{"formula": "U2WC3", "sg": "P63/mmc", "xc": "r2SCAN", "remark": "the magnetic order is undecided", "largest atomic moment [μB]": 0.99, "magnetisation [T]": 0.00, "size of the spin polarisation at Fermi level [%]": 0.0, "lead of parallel spins over the best other order [meV per magnetic atom]": -2}
{"formula": "bismuth ferrite", "sg": "R3m", "experimental value": "BiFeO3 (R3c): saturation magnetisation = 0.0146 T (nanostructure, 300 K, weak ferromagnetism, nanocrystalline film, from hysteresis loop); BiFeO3 (R3c): ordered moment = 3.9 μB (for Fe, give or take 0.2, including the spin that spreads onto neighbouring oxygen, at 5 K, by inelastic neutron scattering, on a single crystal)", "xc": "r²SCAN+U", "largest atomic moment [μB]": 3.88, "magnetisation [T]": 0.00, "lead of parallel spins over the best other order [meV per magnetic atom]": -228.1}